Computed values

compound	space group	system	theory	remark	largest spin moment on one atom [μB]	experiment
D019 Fe3Ga	P63/mmc	-	PBEsol	-	2.144	Fe3Ga (Fm-3m): ordered moment = 1.7 μB (for Fe)
triclinic C6H16CoN10O8	No. 2	under biaxial strain of +1.2% in the (001) plane	r2SCAN0	-	2.795	-
tetragonal silver cobalt tin sulfide Ag2CoSnS4	No. 82	under biaxial strain of +0.5% in the (001) plane	AK13	-	2.420	-
orthorhombic nickel gallium fluoride NiGaF5	No. 71	cell parameters taken from ZnGaF5	PBEsol	-	1.724	-
orthorhombic barium chromium oxide BaCr2O5	No. 59	+3% [001] uniaxial strain	PBEsol	doubtful: the result may have an error that comes from the set-up or the analysis	1.475	-
triclinic zinc copper molybdenum oxide ZnCuMo2O8	No. 2	at 4 GPa	r2SCAN	-	0.651	-
tetragonal barium scandium iron oxide Ba2ScFeO6	No. 123	magnetic ordering: UUD	HSE06	-	3.181	-
tetragonal O5Pr2S2Zr2	No. 139	-	MS-PBEl	-	1.901	-